r2SCAN+SOC run on ordered Mo2.5W0.5Pt (space group C2/m) finished: calculated energy band gap = 0.00 eV
BEEF-vdW run on Zn2RuY3 (space group P4/mmm) finished: calculated energy band gap = 0.00 eV
DSH run on Ti2MgCaO6 (space group R3) finished: calculated energy band gap = 6.50 eV
HSE06 run on Ac2CdO4 (space group I4/mmm) finished: calculated energy band gap = 1.98 eV
MS1 run on niobyl phosphate (NbPO5) (space group P4/nmm), under biaxial strain of +1.6% in the (100) plane finished: calculated energy band gap = 3.73 eV
HSE06 run on PtNb (space group P4/nmm), constrained to the WPt lattice finished: calculated energy band gap = 0.00 eV; vs expt.: unstrained PtNb (phase not stated): band gap = 0 eV (a metal, no gap)
HSE06 run on Ti5Pd (space group Cmmm), +3% uniaxial strain along [100], other dimensions held finished: calculated energy band gap = 0.00 eV
optB88-vdW run on CaPbCdO2Br2 (space group Cm) finished: calculated energy band gap = 2.87 eV
TASK run on BiTaO4 (space group Cm) finished: calculated energy band gap = 3.95 eV; vs expt.: BiTaO4 (phase not stated): band gap = 2.6 eV
TPSSh run on InAuZr (space group F-43m) finished: calculated energy band gap = 0.71 eV
PBEsol run on ordered In0.5Al0.25Ga0.25P0.5Sb0.5 (space group Cm), under biaxial strain of -2.4% in the (010) plane finished: calculated energy band gap = 0.58 eV
PBEsol run on ZnAg3V2 (space group P4/mmm) (remark: not the ground state; doubtful) finished: calculated energy band gap = 0.00 eV
r2SCAN run on Mn8Co (space group I4/mmm), constrained to the CoNi8 lattice (remark: doubtful) finished: calculated energy band gap = 0.00 eV
HSE06+D3 run on PH2F3 (space group Cmcm) finished: calculated energy band gap = 8.50 eV
PBEsol run on Ti6Rh2MnCo3 (space group I4mm) finished: calculated energy band gap = 0.00 eV
HSE06 run on Er2Ba2O5 (space group C2/m), under biaxial strain of +2.25% in the (010) plane, other dimensions fixed finished: calculated energy band gap = 4.57 eV
HSE12s run on bixbyite indium sesquioxide, under biaxial strain of +2.4% in the (001) plane, other dimensions fixed finished: calculated energy band gap = 2.59 eV; vs expt.: unstrained In2O3 (Ia-3): band gap = 2.8 eV (indirect)
PBEsol run on LuInB2O6 (space group R-3) finished: calculated energy band gap = 3.77 eV
HISS run on MoW2Ta3 (space group Cmm2) finished: calculated energy band gap = 0.00 eV
r2SCAN+rVV10 run on Co2SbAsTe2 (space group P21) finished: calculated energy band gap = 0.42 eV
evGW0@r2SCAN run on InMnGaF6 (space group P312), -3% biaxial strain in the (0001) plane finished: calculated energy band gap = 6.49 eV
GLLB-SC run on CuAu-ordered Ga0.5Al0.5N, at 12 gigapascals finished: calculated energy band gap = 5.06 eV
SCAN run on AlBN2 (space group R3m), at 20 GPa finished: calculated energy band gap = 3.44 eV
PBEsol run on V2ZrN3 (space group P4/mmm) finished: calculated energy band gap = 0.00 eV
r2SCAN run on CuRh2Ba (space group R-3m) finished: calculated energy band gap = 0.00 eV
DD-RSH-CAM run on SrSi2 (space group Pnma) finished: calculated energy band gap = 1.13 eV; vs expt.: SrSi2 (P4332): band gap = 0.04 eV (polycrystal, electrical transport)
HSE06 run on PoGa2S4 (space group I4/m) finished: calculated energy band gap = 2.52 eV
LDA run on ordered MgAl0.5In1.5O4 (space group R-3m) finished: calculated energy band gap = 2.13 eV
HSE06+D3(BJ) run on P2Te (space group P21/m) (remark: doubtful) finished: calculated energy band gap = 0.26 eV
LDA run on caesium peroxide (CsO) (space group Cmce), +2.25% strain along the [010] axis, no transverse cell relaxation finished: calculated energy band gap = 1.86 eV
HSE06 run on PtSnTaS6 (space group Cm) finished: calculated energy band gap = 0.00 eV
HSE06 run on Sc2ZrPd3 (space group P4/mmm) finished: calculated energy band gap = 0.00 eV